DFT results

compound & space group & system & method & remark & result & experiment \\
\hline
Si$_7$C & P$\bar{4}$3m, cubic & -1.5% biaxial strain in the (001) plane & GGA-PBEsol & - & average volume per atom 16.9 A^3/atom & - \\
hexagonal close-packed rhenium & - & - & r²SCAN & - & average volume per atom 14.7 A^3/atom & volume 14.71 Å³/atom (diffraction) \\
TiCoNiSi6 & I4mm & at 6 GPa & r²SCAN & - & average DOS within approximately ±0.2 eV of the Fermi level 0.294 states/eV per atom & - \\
BaPbTi2O6 & Amm2 & - & GGA-PBEsol & - & largest Pb–ligand distance in the first coordination shell 2.968 Å & - \\
Pd-Pt-Ni compound PdPtNi$_6$ & Pmm2, orthorhombic & spins alternating (100) planes & r²SCAN & - & magnetic moment per atom 0.11 μB/atom & - \\
In$_3$AlB$_2$N$_6$ & Cm, monoclinic & at 2.5 GPa & r²SCAN & - & direction-averaged hole mass m$_h$ (harmonic mean) 0.454 mₑ & - \\
W$_2$Mo$_2$Se$_7$Te & P3m1, trigonal & - & PBE+D3(BJ) & - & formation energy from the elements -0.55 eV per atom & - \\
WSSe & R3m, rhombohedral & - & GFN1-xTB (tight binding) & without LO-TO splitting & top zone-centre optical mode 418 cm-1 & WSSe (Janus 2H-type monolayer, P3m1): highest zone-centre phonon 423 cm⁻¹ (monolayer, 10 K, Raman) \\
ordered Ge$_{0.625}$Si$_{0.375}$ & R3m, rhombohedral & - & GGA-PBEsol & - & electron effective mass m* 0.27 mₑ & - \\
indium gallium yttrium nitride (In$_2$GaYN$_4$) & Pm, monoclinic & - & GGA-PBEsol & - & average volume per atom 14.9 A^3/atom & - \\
FePt & R-3m & spins alternating (11-20) planes & GGA-PBEsol & - & average volume per atom 13.5 A^3/atom & FePt (P4/mmm): volume 13.80 Å³/atom (diffraction) \\
tungsten & Im$\bar{3}$m, cubic & - & r²SCAN & - & average volume per atom 16.0 A^3/atom & volume 15.85 Å³/atom (298 K, diffraction) \\
CsBa$_2$PCl$_2$ & P$\bar{6}$m2, hexagonal & - & DFT-LDA & - & average volume per atom 34.1 A^3/atom & - \\
Ba2SnTiSe6 & Pmm2 & - & GGA-PBE & - & density 4.868 g/cc; mean NN distance 2.672 Å; a-axis lattice constant 4.939 Å; unit cell dimension b 9.984 Å; c lattice constant 6.330 Å; mean bond length between the Sn site and its 6 nearest neighbours 2.884 Å & - \\
TaNbC2 & C2/m & -0.8% uniaxial strain along [001] & r²SCAN & - & largest Ta–ligand distance in the first coordination shell 2.235 Å; mean strain normal to the load axis 0.199 % & - \\
Na2CuF4 & P21/c & -0.75% biaxial strain in the (100) plane & GGA-PBEsol & - & a-axis lattice constant 3.322 Å; unit cell dimension b 9.147 Å; c lattice constant 5.588 Å; density 3.632 g/cc; mean NN distance 2.015 Å; min. F–1NN distance 1.898 Å & Na2CuF4 (P21/c): a = 3.267 Å (single crystal, single-crystal X-ray diffraction, on the paper's own axes) \\
hafnium silicate & P$\bar{4}$m2, tetragonal & - & GGA-PBEsol & - & average volume per atom 9.8 A^3/atom & HfSiO4 (I41/amd): volume 10.73 Å³/atom (diffraction) \\
Mg6S3Se2Te & Cm & - & PBE+SOC & - & calculated lowest direct bandgap 2.093 eV & - \\
BaSrZr2O6 & Amm2 & - & DFT-LDA & doubtful: it includes the strain energy of another functional's geometry & formation energy from the elements -3.66 eV per atom & - \\
indium antimonide & Immm, orthorhombic & - & revPBE & - & calculated energy band gap 0.00 eV & InSb (zincblende, F-43m): band gap 0.18 eV (298 K) \\
W-Re compound WRe & Pm$\bar{3}$m, cubic & at 16 GPa & EAM (force field) & - & average volume per atom 14.3 A^3/atom & - \\
ordered Mg$_{0.5}$Zn$_{0.5}$Te & P3m1, trigonal & -1.2% biaxial strain in the (0001) plane & HSE06@PBE & - & calculated energy band gap 2.33 eV & - \\
platinum cobalt silicide (PtCo$_3$Si$_4$) & R3, rhombohedral & - & PET-OMat-S (machine-learned potential) & - & lowest optical-branch frequency at the BZ center (negative for an imaginary mode) 99.41 cm-1 & - \\
ordered CdTe$_{0.75}$Se$_{0.25}$ & P$\bar{4}$3m, cubic & - & DFT-LDA & - & a-axis lattice constant 6.324 Å; density 5.985 g/cc; mean NN distance 2.691 Å & - \\